Computed values

With MACE-MPA-0 (machine-learned potential), we obtain for Sn3Ge6Si in R3m a B$_0$ of 60 GPa.
With GFN1-xTB (tight binding), we obtain for wurtzite InAs in P6$_3$mc, hexagonal a stiffness matrix element C44 of 11.42 GPa, a Poisson's ratio (Hill) of 0.372, a Vickers hardness predicted by an empirical model of 2.233 GPa, a polycrystalline longitudinal sound velocity of 3.601 km s⁻¹, a shear sound speed (polycrystalline) of 1.624 km s⁻¹ and a Debye temperature from elastic constants of 179.4 K. In experiments on InAs (F-43m), the Poisson's ratio is 0.3, the Vickers hardness is 350 kgf/mm², or 3.43 GPa (single crystal, 298 K, approximate, weakly orientation dependent), the longitudinal speed of sound is 4.2 km/s and the transverse speed of sound is 2.35 km/s. In experiments on InAs (sphalerite, F-43m), the Debye temperature is 249 K (0 K).
With GGA-PBEsol, we obtain for a free-standing 2D crystal of H$_4$MgCdO$_4$ (+4% in-plane biaxial strain) an E$_{vac}$ − E$_{CBM}$ of 1.75 eV.
With GGA-PBEsol, we obtain for intermetallic WNi$_2$Al in Fm-3m, cubic a lattice constant a of 5.849 Å, a ρ$_{calc}$ of 10.89 g cm⁻³, an average nearest-neighbor distance ⟨d$_{NN}$⟩ of 2.533 Å, a minimum first-shell distance around W of 2.533 Å and a maximum first-shell W–neighbour separation r$_{max}$ of 2.533 Å.
Calculations on VSiO$_4$ in I4$_1$md, tetragonal with GGA-PBEsol yield an average electron effective mass of 1.76 m_0.
Calculations on ZrHf$_2$Nb$_2$N$_5$ (zirconium hafnium niobium nitride) in Imm2, orthorhombic (fixed ZrRu$_2$Nb$_2$N$_5$ cell) with DFT-LDA yield an electronic DOS in a window of about ±0.2 eV centered on the Fermi energy of 0.384 states/eV per atom.
Calculations on C49-TiSi$_2$ (under uniaxial strain of +2% in the [010] direction) with GGA-PBE yield a maximum first-shell Ti–neighbour separation r$_{max}$ of 2.856 Å and an avg. transverse strain ε$_T$ of -0.311 %.
With PET-OMat-S (machine-learned potential), we obtain for Co in Fm-3m (+1.2% biaxial strain in the (001) plane) a volume per atom of 11.0 A^3/atom. As measured, unstrained Co (Fm-3m) has a volume of 11.13 Å³/atom (diffraction).
Calculations on Ga$_8$As$_7$P in P3m1, trigonal ((0001) in-plane biaxial strain of -2.4%) with GGA-PBEsol (remark: without LO-TO splitting) yield a highest phonon wavenumber at q = 0 (without LO–TO splitting) of 368 1/cm.
Calculations on Hg$_5$S$_2$Se$_2$Te in Imm2, orthorhombic with GGA-PBEsol yield a volume per atom of 28.6 A^3/atom.
Calculations on corundum-type Ti2O3 in R-3c with GGA-PBEsol yield a lattice constant a of 5.044 Å, a cell length c of 13.89 Å, a ρ$_{calc}$ of 4.679 g cm⁻³, an average nearest-neighbor distance ⟨d$_{NN}$⟩ of 1.999 Å, a minimum first-shell distance around O of 1.999 Å and a maximum first-shell O–neighbour separation r$_{max}$ of 2.057 Å. As measured, it has a = 5.172, c = 13.68 Å and a density of 4.6 g/cm³ (trigonal).
With PBE+U, we obtain for Ba$_3$CaV$_4$O$_{12}$ (barium calcium vanadium oxide) in Pmmm, orthorhombic an E$_{form}$ of -2.86 eV/atom.
Calculations on InGa$_3$S$_4$ (indium gallium sulfide) in P3m1, trigonal with PBE+D3(BJ) yield a stiffness matrix element C33 of 39.76 GPa, a stiffness matrix element C44 of 9.83 GPa, a Poisson's ratio (Hill) of 0.254 and a m$_h$* (harmonic average over directions) of 0.358 m_0.
Calculations on Y$_2$FeAlO$_6$ (yttrium iron aluminum oxide) in P4/mmm, tetragonal (12 GPa) with GGA-PBE yield an electronic DOS in a window of about ±0.2 eV centered on the Fermi energy of 0.273 states/eV per atom, a spin polarisation near the Fermi level of -59.17 % and a maximum local spin moment of 1.371 μ_B.
With SevenNet-l3i5+D3(BJ) (machine-learned potential), we obtain for Pb2ZnI6 in P3m1 a Hill shear modulus of 3.77 GPa, an isotropic Young's modulus in the Voigt–Reuss–Hill (VRH) scheme of 10.50 GPa, a stiffness matrix element C11 of 26.33 GPa, a stiffness matrix element C12 of 21.28 GPa, a stiffness matrix element C13 of 8.55 GPa and a stiffness matrix element C33 of 22.53 GPa.
Calculations on Pt$_2$SiGe in Pmc2$_1$, orthorhombic with GGA-PBEsol yield a volume per atom of 15.5 A^3/atom.
With SevenNet-0+D3(BJ) (machine-learned potential), we obtain for WHfSi2O8 in Imm2 a wavenumber of the lowest-lying optical phonon at the Brillouin zone centre (negative if imaginary) of -108.0 1/cm.
Calculations on PbNi$_2$TlF$_9$ (lead nickel thallium fluoride) in C2/c, monoclinic with PBE+U yield a volume per atom of 14.0 A^3/atom.
Calculations on intermetallic Au$_2$Cu in P6$_3$/mmc, hexagonal with PET-OMat-S (machine-learned potential) yield an E$_{form}$ of -0.01 eV/atom.
Calculations on MoSi2-type Au2Al in I4/mmm (-3% uniaxial strain along [001], other dimensions held) with EAM (force field) yield a wavenumber of the lowest-lying optical phonon at the Brillouin zone centre (negative if imaginary) of 99.39 1/cm.
Calculations on CdGeAs2 in Cm with r2SCAN meta-GGA (remark: doubtful: it includes the strain energy of another functional's geometry) yield an energy relative to the I-42d ordering of 131.0 meV per atom.
Calculations on PdNi5Al6 in C2/m (-1.5% biaxial strain in the (010) plane) with GGA-PBE yield a theoretical bandgap of 0.00 eV.
With PET-OMAD-S+D3(BJ) (machine-learned potential), we obtain for InGaSe$_2$ (indium gallium selenide) in P-3m1, trigonal ((0001) in-plane biaxial strain of +2.4%) (remark: without LO-TO splitting) a highest phonon wavenumber at q = 0 (without LO–TO splitting) of 259 1/cm.
Calculations on Sr2TiSnO6 in I4/m (-1.2% biaxial strain in the (001) plane) with GGA-PBE yield a strain energy E$_s$ of 3.424 meV per atom and a ⟨σ$_∥$⟩ (tension positive) of -3.357 GPa.